We ran PBEsol on the neutral silicon vacancy (site 3 of 3) in ordered Si0.5Ge0.125Sn0.375 (Pmm2) (32-atom supercell, referenced to the pure elements) and found that its formation enthalpy is 1.46 eV. We ran PBEsol on a (11-20)-oriented surface of cubic tin monotelluride (13.3 Å thick film) and found that its surface energy σ is 0.34 J/m². We ran HSE06+D3(BJ) on MgCd2Sn3O6 (P1) and found that its calculated widest gap in the density of states around E_F is 2.593 eV and its calculated energy gap between occupied and unoccupied states is 2.593 eV. We ran r²SCAN+SOC on tin on the germanium site in MgAu6Ge (P4/mmm) (substituted fraction x = 1/4) and found that its substitution energy is -0.58 eV. We ran AM05 on a neutral In-on-Sr antisite in Sr2In (I4/mmm) (27-atom cell, In-rich) (remark: doubtful: it includes the strain energy of another functional's geometry) and found that its formation enthalpy is 0.24 eV. When cadmium on the aluminum site in V6AlSn (Pm-3) (substituted fraction x = 1/4) is calculated with PET-OMat-S (machine-learned potential), the substitution energy is 1.76 eV. We ran DD-RSH-CAM on Sr2TeH2 (C2/m) and found that its calculated band gap E_g is 2.70 eV. We ran HSE06 on FeB (Cmcm) and found that its electronic DOS in a window of about ±0.4 eV centered on the Fermi energy is 0.294 states/eV per atom, its spin polarization near the Fermi level is -9.50 % and its largest atomic spin magnetic moment is 2.884 μB. When FeB (Pnma) is measured, the ordered moment is 1.1 μB (for Fe, 4 K, magnetisation). When iridium on the hafnium site in cubic trihafnium tetranitride (I-43d) (substituted fraction x = 1/12) is calculated with r²SCAN (remark: doubtful), the substitution energy is 7.38 eV. We ran PBEsol on a (101) surface slab of La3Ta2N6 (~12 Å thick) and found that its vacuum work function is 2.69 eV. When Sc2Co3Ga (P63/mmc) is calculated with PET-OMat-S (machine-learned potential) (remark: doubtful: it relaxed to a cell whose proportions differ from the given one's by over 8%), the bulk elastic modulus is 125 GPa. We ran r²SCANh on a neutral S vacancy in KVS2O8 (R-3) (36-atom cell) (remark: doubtful: the moment doesn't fit the electron count, so bands are partly filled on this k-mesh) and found that its calculated widest gap in the density of states around E_F is 1.575 eV, its calculated energy gap between occupied and unoccupied states is 0.000 eV, its total magnetization of the cell is 3.5 μB and its largest atomic spin magnetic moment is 1.669 μB. When BeZnS2 (Pmn21) is calculated with PBEsol, the electron effective mass m* is 0.39 mₑ. We ran HISS on Cu8Sn (I4/mmm) (remark: doubtful) and found that its electronic DOS in a window of about ±0.2 eV centered on the Fermi energy is 0.184 states/eV per atom. We ran HSE06 on a (1 0 0)-oriented surface of SrNiSi3 (I4mm) (6.2 Å thick film) (remark: doubtful) and found that its electronic DOS in a window of about ±0.2 eV centered on the Fermi energy is 0.396 states/eV per atom. When a (1 0 0)-oriented surface of MgCuZn2Se4 (I-42m) (8.4 Å thick film) is calculated with PBEsol, the calculated band gap E_g is 0.00 eV. When a (0 1 0)-oriented surface of Ag2SiSe3 (P21/c) (10.3 Å thick film) is calculated with HSE06, the surface energy σ is 0.24 J/m². We ran rVV10 on Ge2SnF8 (C2/m) and found that its electron effective mass m* is 1.19 mₑ. We ran HISS on a freestanding sheet of VSnS4 (P2/c) (2-layer stack) and found that its largest atomic spin magnetic moment is 1.125 μB. We ran HISS on the (11-20) surface of HfTi2MoN4 (P-3m1) (4.4 Å film) and found that its calculated band gap E_g is 0.00 eV. When In2GaP3 (C2/m) is calculated with LDA, the electronic DOS in a window of about ±0.4 eV centered on the Fermi energy is 0.494 states/eV per atom. When Ba4Sr4Ca5 (I4/m) is calculated with PBEsol, the bulk elastic modulus is 13 GPa. When ordered Ga0.75Al0.25P0.75As0.25 (Pmm2) is calculated with HSE06, the calculated lowest direct bandgap is 2.172 eV. When the (10-10) surface of Y6GaSb2 (P-62m) (21.2 Å film) is calculated with PBEsol, the calculated band gap E_g is 0.00 eV.